Computed values

Nb6NiW5 [Immm, no. 71] by PBEsol → elastic Debye temperature 352.6 K
Ca3Ni2Sr2 [C2/m, no. 12], in the Sr2Ca3Pt2 lattice by r2SCAN → elastic Debye temperature 212.2 K
Co2P (dicobalt phosphide) [I4/mmm, no. 139] by SevenNet-l3i5 (machine-learned potential) → elastic Debye temperature 457.4 K
AlAs2B5N4 [R3, no. 146] by GFN1-xTB (tight binding) → elastic Debye temperature 804.5 K
AsCs2K2Mg4Sb3 [I4mm, no. 107] by HSE06 → elastic Debye temperature 187.8 K
Mg4Ta2O9 [P321] by SevenNet-l3i5 (machine-learned potential) → elastic Debye temperature 408.8 K
NbAg2 [P6/mmm], on the lattice of NbCu2 by PBEsol → elastic Debye temperature 489.9 K
CaInPtSn [Cmc21, no. 36], pressure: 2 GPa by PBEsol → elastic Debye temperature 252.2 K
Al2FePt [P4/mmm, no. 123] by PBEsol → elastic Debye temperature 437.1 K
RuNi5Si6 [Pmm2] by r2SCAN → elastic Debye temperature 549.7 K
Cd3SeTe2 [P-3m1, no. 164] by rev-vdW-DF2 → elastic Debye temperature 199.1 K
CdGe2 [R-3m, no. 166], in the MgGe2 lattice by r2SCAN → elastic Debye temperature 230.5 K
CaCu2In [R-3m] by LDA → elastic Debye temperature 263.3 K
RuO2 (ruthenium oxide) [C2/m, no. 12] by r2SCAN → elastic Debye temperature 466.1 K; vs lab value: RuO2 (P42/mnm): Debye temperature 650 K (calorimetric, heat capacity at 0.54-10 K)
MnGeF6 [P-1] by MACE-MPA-0 (machine-learned potential) → elastic Debye temperature 360.2 K
Cu3Ga2Ni3 [Pmmm, no. 47] by PBEsol → elastic Debye temperature 426.2 K
N2YZr [P4/mmm, no. 123] by r2SCAN → elastic Debye temperature 675.4 K
YbNi2O4 [C2/m] by PET-OMat-S (machine-learned potential) → elastic Debye temperature 322.6 K
BaHSb [P1, no. 1] by PBEsol → elastic Debye temperature 193.4 K
CsRhS2 [R3m, no. 160] by optB88-vdW → elastic Debye temperature 301.2 K
Heusler Co2FeGa by r2SCAN → elastic Debye temperature 507.2 K
BeCdSe2 [I-42d, no. 122] by r2SCAN → elastic Debye temperature 281.9 K
CuPZr3 [Cmcm, no. 63] by PBEsol → elastic Debye temperature 292.6 K
Be2CdHgSe4 [I-42m] by PBEsol → elastic Debye temperature 248.2 K
SSc2Te [P4/mmm, no. 123], in the Sc2TeSe lattice by PBEsol → elastic Debye temperature 313.6 K
Al2PdSr [P21/m, no. 11] by r2SCAN → elastic Debye temperature 322.3 K
Al7GaP2As6 [Pmm2] by PET-MAD-S 1.6 (machine-learned potential) → elastic Debye temperature 400.7 K
CN3NbTi3 [Amm2, no. 38] by PBEsol → elastic Debye temperature 869.8 K
YCuS2 [P3m1] by SevenNet-l3i5 (machine-learned potential) → elastic Debye temperature 299.8 K
Cu2Ga4La3 [C2/m, no. 12] by PBEsol → elastic Debye temperature 284.9 K
I4RbTl3 [Cmmm, no. 65] by HSE06 → elastic Debye temperature 95.01 K
KTlGe2H6 [Pm] by HSE06 → elastic Debye temperature 132.2 K